How well do first-principles methods describe Mn5(SO3)2(SO4)(OH)4·2H2O (P21/m)?

Volume
- calculated, r2SCAN+U: 10.82 Å³/atom
- lab: 10.86 Å³/atom (293 K, diffraction)